AlB2-type MnB$_{2}$ (shear strain of +3.38% between the [0001] and [11$\bar{2}$0] directions) was studied in r²SCAN, where its N(E) within ~0.4 eV of E$_{F}$ equals 0.145 states/eV per atom, its max. Γ phonon freq. (computed cell) equals 905.4 cm^-1, its strain energy per atom equals 3.575 meV/atom and its shearing stress (τ) equals 4.278 GPa.
MoPt$_{3}$ (space group I4/mmm, #139) was studied in r²SCAN+SOC, where its N(E) within ~0.2 eV of E$_{F}$ equals 0.747 states/eV per atom.
Y$_{3}$MoO$_{6}$ (space group R$\bar{3}$, #148) was studied in GGA-PBEsol, where its average volume per atom equals 13.8 Å^3/atom.
Within HSE06, Mg2SnGeP4 (space group I-4) is found to have a calculated minimum direct band gap of 2.271 eV and a hole effective mass (harmonic mean over directions) of 0.333 m_0.
Within DD-RSH-CAM, KTlI$_{2}$ (space group R3m, #160) (+4.5% uniaxial deformation along [11$\bar{2}$0]) is found to have a calculated minimum direct band gap of 4.510 eV.
Na$_{2}$HOCl (space group P4mm, #99) was studied in HSE06+D3(BJ), where its calculated minimum direct band gap equals 5.726 eV.
Within GGA-PBEsol, RbYS$_{2}$ (space group P6$_{3}$/mmc, #194) is found to have an average volume per atom of 26.4 Å^3/atom. Experimentally, RbYS2 (R-3m) has a volume of 26.95 Å³/atom (302 K, diffraction).
Within GGA-PBEsol, Rb$_{2}$NaInCl$_{4}$ (space group P2/m, #10) (remark: without LO-TO splitting) is found to have a top zone-centre optical mode of 164 cm^-1.
MgIn$_{2}$PbCl$_{6}$ (space group R3, #146) was studied in r²SCAN, where its effective mass of electrons equals 0.98 m_0.
Within r²SCAN, Bi$_{2}$O$_{2}$S (space group P$\bar{3}$m1, #164) (biaxially strained by -1% in the (0001) plane) is found to have a lowest optical phonon frequency at Γ (imaginary shown as negative) of 68.69 cm^-1.
CsNdS2 (space group R-3m) was studied in r²SCAN+SOC, where its magnetization M equals 0.75 Bohr magnetons per atom.
Within r²SCAN, Sc2Co3Ir (space group R-3m) is found to have a N(E) within ~0.2 eV of E$_{F}$ of 1.083 states/eV per atom, a Voigt–Reuss–Hill shear modulus of 80.14 GPa, a VRH Young's modulus of 211.1 GPa, a C$_{11}$ of 297.7 GPa, a C$_{12}$ of 133.8 GPa and a C$_{13}$ of 138.5 GPa.
Within r²SCAN+D3(BJ), AlSeCl$_{7}$ (space group P1, #1) is found to have a lowest optical phonon frequency at Γ (imaginary shown as negative) of 38.50 cm^-1.
Y$_{2}$ZnAl$_{6}$ (space group C2/m, #12) was studied in PET-MAD-S 1.6 (machine-learned potential), where its average volume per atom equals 19.0 Å^3/atom.
LiLa$_{2}$AuO$_{2}$Te$_{2}$ (space group P$\bar{4}$m2, #115) (biaxially strained by -0.75% in the (001) plane) was studied in r²SCAN+D3(BJ), where its static k value equals 18.7.
Within LDA, SrCaSe4 (space group C2) is found to have an energy relative to the composition-weighted average of SrSe$_{2}$ and CaSe$_{2}$ in their C2/c forms of 1.456 meV/atom.
TaRu$_{2}$Si (space group P4/mmm, #123) was studied in LDA, where its average volume per atom equals 13.6 Å^3/atom.
Zr$_{3}$Rh$_{2}$PdAl$_{3}$ (space group P$\bar{6}$2m, #189) was studied in HSE06, where its N(E) within ~0.2 eV of E$_{F}$ equals 0.394 states/eV per atom.
Zr$_{2}$Ag$_{3}$ (space group I4/mmm, #139) was studied in GGA-PBEsol, where its average volume per atom equals 18.8 Å^3/atom.
MgBe$_{2}$As$_{2}$ (space group P$\bar{3}$m1, #164) was studied in r²SCAN, where its average volume per atom equals 15.9 Å^3/atom.
Within SevenNet-l3i5 (machine-learned potential), CsRbHOBr (space group Cm, #8) is found to have a heat of formation of -1.50 eV/atom.
Nb$_{2}$Ru (space group P$\bar{3}$m1, #164) was studied in r²SCAN+D3(BJ), where its N(E) within ~0.2 eV of E$_{F}$ equals 0.431 states/eV per atom.
Within r²SCAN, ordered ZnS$_{0.875}$Se$_{0.125}$ (space group P3m1, #156) is found to have an average volume per atom of 20.0 Å^3/atom.
Ga3B4P7 (space group I-4m2) (at 3 GPa) was studied in GGA-PBEsol, where its lowest optical phonon frequency at Γ (imaginary shown as negative) equals 80.00 cm^-1.